Computed values

cubic AgAuSn (F-43m) | PBEsol | volume 21.8 Å³ per atom
tetragonal bismuth oxyselenide (Bi2O2Se) (I4/mmm) | LDA | volume 17.8 Å³ per atom [lab value: volume = 18.49 Å³/atom (diffraction)]
triclinic TeSe (P1), under uniaxial strain of +0.5% in the [100] direction | rev-vdW-DF2 (remark: doubtful: it relaxed to a cell whose proportions differ from the given one's by over 8%) | volume 29.0 Å³ per atom
orthorhombic TiCoSi (Pnma), under uniaxial strain of +1% in the [100] direction | r2SCAN | volume 12.9 Å³ per atom
rhombohedral Ta4Cr3C7 (R3), ↑↑↓ | r2SCAN (remark: doubtful) | volume 10.5 Å³ per atom
tetragonal magnesium tantalate (MgTa2O6) (P4_2/mnm), -3% (001) biaxial strain | PBEsol | volume 10.9 Å³ per atom [lab value: unstrained MgTa2O6 (P42/mnm): volume = 11.38 Å³/atom (diffraction)]
hexagonal Sc3Pd2Al3Ga (P-6) | PBEsol | volume 17.4 Å³ per atom
LuInO3 (R3c) | PBEsol | volume 13.1 Å³ per atom
Pb3CdSe2Te2 (R-3m) | PBEsol | volume 29.1 Å³ per atom
Pt4Se7Te (P3m1) | r2SCAN+D3(BJ) | volume 21.3 Å³ per atom
rhombohedral Ca4Se3 (R-3m) | rev-vdW-DF2 | volume 28.5 Å³ per atom
orthorhombic Ta3Ru3Pd2 (Pmmm), -2.25% (100) biaxial strain | r2SCAN | volume 15.0 Å³ per atom
monoclinic Au8InSn2 (C2/m) | TM | volume 18.5 Å³ per atom
hexagonal TiVIr6 (P-6m2), under 5 GPa pressure | r2SCAN+D3(BJ) | volume 13.7 Å³ per atom
W4Nb5 (P-3m1) | r2SCAN | volume 16.9 Å³ per atom
CrNiF6 (R-3), -3% biaxial strain in the (0001) plane | GAM | volume 11.7 Å³ per atom